DFT results

PBEsol run on Hf2ZrTa3Mn6 (Cmmm) (remark: doubtful: it relaxed to a cell whose proportions differ from the given one's by over 8%) finished: DOS near E_F (about ±0.4 eV) = 0.857 states/eV per atom, spin polarization around the Fermi energy = -15.76 %, polycrystalline shear modulus in the Voigt-Reuss-Hill approximation = 87.90 GPa, Young's modulus (Voigt–Reuss–Hill average) = 231.4 GPa, highest Γ-point phonon frequency of the simulation cell = 274.4 cm^-1, maximum local spin moment = 0.266 μ_B
r²SCAN+rVV10 run on Au5Nb (Cmmm, orthorhombic) (remark: doubtful: the average over energy may be far from the value at the Fermi level itself, and can even change the other way) finished: DOS near E_F (about ±0.2 eV) = 0.785 states/eV per atom
r²SCAN run on GaInB2N4 (I-42m, tetragonal), uniaxially strained by -1.6% along [001] finished: atomic volume = 9.2 Å3/atom
mBEEF run on Si2N2O (Cmc21), +1.5% biaxial strain in the (001) plane finished: energy relative to the unstrained structure = 6.081 meV/atom, ⟨σ_∥⟩ (tension positive) = 6.065 GPa
HSE06 run on ZnMg5O6 (P-3m1, trigonal), (0001) in-plane biaxial strain of +1.5% finished: calculated minimum direct band gap = 5.227 eV
PBEsol run on Mg4La2Zn3Hg (Amm2) (remark: doubtful: the cell and its end members may not have kept one structure) finished: mixing enthalpy with respect to I4/mmm Mg2LaZn2 and I4/mmm Mg2LaHg2 = -0.675 meV/atom
BLYP run on ZnPd4La (F-43m, cubic) (remark: doubtful: it includes the strain energy of another functional's geometry) finished: formation enthalpy = -0.62 eV/atom
HSE06 run on AlGa2BAs4 (P3m1, trigonal), with the lattice vectors of Ga2AlBP4 finished: lowest ω_opt(Γ) (< 0 if imaginary) = 38.13 cm^-1
TM run on CuLa3N (P4/mmm, tetragonal) (remark: doubtful: it includes the strain energy of another functional's geometry) finished: formation enthalpy = -0.60 eV/atom
PBEsol run on GaPdCaSr (Amm2, orthorhombic) finished: bulk resistivity at room temperature = 24.5 uOhm cm
PET-OMat-S (machine-learned potential) run on NbTa2N3 (Ima2, orthorhombic) finished: polycrystalline shear modulus in the Voigt-Reuss-Hill approximation = 175.9 GPa, Young's modulus (Voigt–Reuss–Hill average) = 441.7 GPa, Voigt-Reuss-Hill Poisson ratio ν_VRH = 0.255, longitudinal sound speed in the polycrystalline material = 6.732 km/s, v_t (polycrystal) = 3.859 km/s, Θ_D (elastic) = 563.2 K
SOGGA run on IrPdCuGa (F-43m) finished: atomic volume = 13.2 Å3/atom
HSE06+BSE run on NaRbBr2 (P4/nmm, tetragonal) finished: n(589 nm) with excitonic effects = 1.789
SevenNet-l3i5 (machine-learned potential) run on MoTa2 (P-3m1, trigonal) finished: bulk modulus K = 220 GPa
mBEEF run on IrLa2CaBa (P4/mmm, tetragonal) finished: DOS near E_F (about ±0.2 eV) = 0.758 states/eV per atom
HSE06 run on AgCuAl2 (P63mc), on the lattice of IrCuAl2 finished: calculated band gap = 0.00 eV
PBEsol run on stannite SnCdCu2Se4, uniaxially strained by +3% along [001] finished: atomic volume = 24.1 Å3/atom [lab value: unstrained SnCdCu2Se4 (I-42m): volume = 24.26 Å³/atom (diffraction)]
AM05 run on AuScO2 (P6_3/mmc, hexagonal), (0001) in-plane biaxial strain of -1% finished: CBM effective mass = 0.58 mₑ
GFN1-xTB (tight binding) run on SnSi3Ge4 (P-43m, cubic) finished: atomic volume = 24.1 Å3/atom
HISS run on delafossite InCuO2 (R-3m, rhombohedral), uniaxially strained by +1.5% along [11-20] finished: calculated minimum direct band gap = 3.659 eV, energy relative to the unstrained structure = 1.525 meV/atom, tension-positive uniaxial stress = 2.391 GPa
r²SCAN run on Ca3GeO (Imma, orthorhombic), (001) in-plane biaxial strain of +0.75% finished: energy relative to the unstrained structure = 1.057 meV/atom, ⟨σ_∥⟩ (tension positive) = 1.067 GPa
PET-OMat-S (machine-learned potential) run on Ni4LaSr (F-43m, cubic) finished: formation enthalpy = -0.16 eV/atom
HSE06 run on Be8SeO7 (P3m1, trigonal) finished: CBM effective mass = 0.58 mₑ
PET-OMAD-S (machine-learned potential) run on AlGaN2 (R-3m, rhombohedral) finished: atomic volume = 8.9 Å3/atom